crystal  symmetry  case  method  remark  result  measured
B2 AgLa  -  -  rSCAN  -  volume 28 Å³ per atom  volume 26.58 Å³/atom (diffraction)
MoAl2  I4/mmm, #139  -  PET-OMat-S (machine-learned potential)  -  lowest optical phonon at the zone centre (negative if imaginary) 241.9 cm⁻¹  -
cubic SrZrO3  Pm-3m  -  SevenNet-l3i5 (machine-learned potential)  -  volume 15 Å³ per atom  SrZrO3 (Pnma): volume 13.79 Å³/atom (diffraction)
YSc2BN4  I4/mmm, #139  -  GGA-PBEsol  -  density of states within about 0.2 eV of the Fermi level 0.033 states/eV per atom; shear modulus (Hill average) 95.20 GPa; Young's modulus (Hill average) 240.4 GPa; elastic constant C11 253.5 GPa; elastic constant C12 51.06 GPa; elastic constant C13 104.6 GPa  -
CdBeSeTe  Pmm2, #25  -  PET-OMat-S (machine-learned potential)  -  lowest optical phonon at the zone centre (negative if imaginary) 64.07 cm⁻¹  -
molybdomenite (PbSeO3)  -  +1.6% biaxial strain in the (001) plane  rVV10  -  lowest optical phonon at the zone centre (negative if imaginary) 48.61 cm⁻¹  -
Nb6PtPd  P4/mmm  on the lattice of V6PtPd  GGA-PBE  -  density of states within about 0.2 eV of the Fermi level 0.797 states/eV per atom  -
Ga2Al4PAs5  Cm, #8  -  WC  doubtful: it includes the strain energy of another functional's geometry  energy of formation -0.4 eV per atom  -
SnGeSi8  R3m  -  GGA-PBE  doubtful: the gap is so narrow that the bands may be crossed or inverted  calculated band gap 0.0 eV  -
Ca2Ta2O7  Fd-3m  -  GGA-PBEsol  -  density 6.521 g/cm³; mean distance to the nearest neighbour 2.049 Å; lattice constant a 10.41 Å; mean distance from the Ca site to its 2 nearest neighbours 2.254 Å  a = 10.42 Å (pyrochlore)
SnSi5Ge6  C2, #5  +2% biaxial strain in the (010) plane  HSE06@PBE  -  calculated band gap 0.6 eV  -
MgVAsO6  Cm, #8  -  r²SCAN  -  lattice constant a 9.529 Å; lattice constant b 3.597 Å; lattice constant c 6.579 Å; density 3.729 g/cm³; mean distance to the nearest neighbour 1.733 Å; β of the conventional cell 103.5 °  -
CuSnTeSe  R3m  -  GGA-PBE  -  density of states within about 0.2 eV of the Fermi level 0.398 states/eV per atom; mean Fermi velocity 6.986 10⁵ m/s  -
SiSbAsO7  P63, #173  -  GGA-PBE  -  hole mass (harmonic mean over directions) 3.039 m_e  -
CdSi2  R-3m, #166  -  DFT-LDA  -  energy of formation 0.3 eV per atom  -
WGeSi  I4mm, #107  -  PET-MAD-S 1.6 (machine-learned potential)  -  shear modulus (Hill average) 152.1 GPa; Young's modulus (Hill average) 359.5 GPa; elastic constant C11 345.8 GPa; elastic constant C12 106.5 GPa; elastic constant C13 95.19 GPa; elastic constant C33 412.4 GPa  -